Simulation summary

In the lab, HgTe (F-43m) shows a volume of 33.85 Å³/atom (diffraction). At the N12 level, HgTe (mercuric telluride) (space group Pmmn) shows a volume of 38.7 Å³ per atom.

According to r2SCAN, Cu4Pd3Zn (space group Im-3m) has a volume of 13.0 Å³ per atom.

Experimentally, MgSiO3 (R-3) has a volume of 8.75 Å³/atom (diffraction). According to r2SCAN, magnesium metasilicate ilmenite has a volume of 8.8 Å³ per atom.

According to PBEsol, GaAlMgO4 (space group Imma) has a volume of 9.7 Å³ per atom.

In experiments on unstrained ZrS (P4/nmm), the volume is 19.88 Å³/atom (diffraction). According to GFN1-xTB (tight binding), WC-type ZrS (space group P-6m2) (-2% biaxial strain in the (10-10) plane) has a volume of 19.4 Å³ per atom.

According to r2SCAN, Sr6GeO8 (space group Fm-3m) has a volume of 16.8 Å³ per atom.

According to PBEsol, ZrTi2Sr3O9 (space group P-3m1) ((0001) plane strained biaxially by -2.4%) has a volume of 12.2 Å³ per atom.

According to MACE-MPA-0 (machine-learned potential), AgAuMgSr (space group R3m) has a volume of 26.1 Å³ per atom.

At the PBE0 level, Hg2MgS3 (space group Cc) shows a volume of 24.7 Å³ per atom.

According to PET-OMAD-S (machine-learned potential), Ga2AuPt3Mg4 (space group C2) ((001) plane strained biaxially by +1%) has a volume of 17.7 Å³ per atom.

At the r²SCAN+D3(BJ) level, A15 SnMo3 (space group Pm-3n) ((001) plane strained biaxially by -3%) shows a volume of 15.6 Å³ per atom.

According to MS-PBEl, BiBaSbO6 (space group P312) has a volume of 17.2 Å³ per atom.

According to r²SCAN+SOC, TlAg2NaCl6 (space group R3) has a volume of 24.9 Å³ per atom.

At the PBEsol level, Na4Au2PBi (space group Amm2) shows a volume of 23.9 Å³ per atom.

As measured, AlAsO4 (P3121) has a volume of 13.63 Å³/atom (293 K, diffraction). At the r2SCAN level, AlAsO4 (aluminium arsenate) (space group F-43m) (remark: doubtful: two programs disagree under PBEsol) shows a volume of 20.0 Å³ per atom.

At the AM05 level, Sc2S3 (scandium sesquisulfide) (space group R-3) (pressure: 0.5 GPa) shows a volume of 21.1 Å³ per atom.